Calculated properties

Calculations on K2 Se1 (Pnma) with DFT-LDA yield a volume of 31.2 Å³ per atom. In the lab, K2 Se1 (Fm-3m) shows a volume of 37.69 Å³/atom (diffraction).
With HISS, we obtain for CaGe4O9 (C2) a volume of 12.0 Å³ per atom.
With vdW-DF2, we obtain for Si1 Ti1 Zn2 (P4/mmm) a volume of 15.6 Å³ per atom.
With r²SCAN, we obtain for Mo1 Nb3 O6 (R3) a volume of 11.3 Å³ per atom.
With GGA-PBEsol, we obtain for CdMoN2 (P63mc) a bulk modulus of 202 GPa.
Calculations on Cs2AgAuTe2 (P-6m2) with HSE yield a calculated smallest direct gap of 0.290 eV.
With HSE, we obtain for Co3 Ga4 Mn1 (P4/mmm) (+1% strain applied along the [001] axis) a volume of 13.0 Å³ per atom.
Calculations on La1 O8 V2 Y1 (I4̄) with SOGGA yield an energy of formation of -3.02 eV per atom.
Calculations on Al1 Ga1 N2 (Pmc2₁) (-3% biaxial strain in (001), no Poisson relaxation) with r²SCAN yield a calculated smallest direct gap of 3.893 eV.
With HSE, we obtain for Cr1 Hf4 (I4/m) (lattice fixed to that of Hf₄W) a calculated band gap of 0.00 eV.
Calculations on Al3 Ir4 Ti1 (I4/mmm) with GGA-PBEsol yield a lowest optical phonon at the zone centre (negative if imaginary) of 83.16 cm⁻¹.
With rev-vdW-DF2, we obtain for Al1 Ga1 In2 S2 Se2 (Pm) a mean electron mass of 0.13 electron masses.
With HSEsol, we obtain for Pt1 W1 (P4/nmm) a density of states within about 0.2 eV of the Fermi level of 0.416 states/eV per atom, a mean Fermi velocity of 6.731 10⁵ m/s, a shear modulus (Hill average) of 109.5 GPa, a Young's modulus (Hill average) of 294.9 GPa, an elastic constant C11 of 632.8 GPa and an elastic constant C12 of 100.4 GPa.
Calculations on PdPt5Cu2 (I4/mmm) with PET-OMat-S (machine-learned potential) yield a bulk modulus of 203 GPa.
Calculations on Ba2N2F (C2/c) (-2% biaxial strain in the (001) plane) with GGA-PBEsol yield a lowest optical phonon at the zone centre (negative if imaginary) of 71.00 cm⁻¹.
With SG4, we obtain for Cu1 Ga3 P2 Se2 (P4̄m2) (remark: without LO-TO splitting) a top optical phonon of 365 cm⁻¹.